First-principles data

[DFT-PBEsol] Al7Ba2BiZr2 (space group No. 164): V/N = 26 Å³ per atom
[DFT-r2SCAN] LiO6Rh3 (space group No. 12): V/N = 11 Å³ per atom
[DFT-HSE06] AgHfScSe4 (space group No. 6): V/N = 26 Å³ per atom
[DFT-r2SCAN] B2CY (space group No. 55): V/N = 11 Å³ per atom
[r2SCAN+rVV10] Ba2H3(OH) (space group P21/m): V/N = 16 Å³ per atom
[r2SCAN+D4] Ta2Te3 (space group No. 12): V/N = 27 Å³ per atom [experiment: volume 25.83 Å³/atom (diffraction)]
[r2SCAN+rVV10] Ga3RbTe4 (space group No. 55): V/N = 33 Å³ per atom
[r2SCAN+rVV10] Ag2CdSnSe4 (space group Pm): V/N = 28 Å³ per atom